r²SCAN predicts that Ni5Al6O14 (Pmma) has a density of 4.82 g/cm³, an energy above competing phases of 21 meV/atom and a cohesive energy of 5.82 eV/atom. linear response in r2SCAN gives Nb2CaCN2 (P-3m1) an electron-phonon coupling λ of 0.86. r²SCAN gives the (001) face of LaNa6Sb3 (Immm) a surface energy of 0.41 J/m². HSE06 predicts that ordered Cd0.375Zn0.625Br2 (P2/m) has a calculated least direct gap of 4.24 eV. r2SCAN+rVV10 predicts that InGa2N3 (Cmc21) has a density of 6.53 g/cm³, an energy above competing phases of 30 meV/atom and a cohesive energy of 4.35 eV/atom. As measured, Al2Ca (Fd-3m) has a volume of 21.49 Å³/atom (diffraction). r²SCAN predicts that C15 Al2Ca has a volume of 21.1 Å³ per atom. r²SCAN predicts that the (100) surface of Cs3TaSb8 (C2) has a surface energy of 0.10 J/m². r²SCAN gives GaBeCdCuTe4 (I-4) a magnetic moment of 0.00 μB per atom.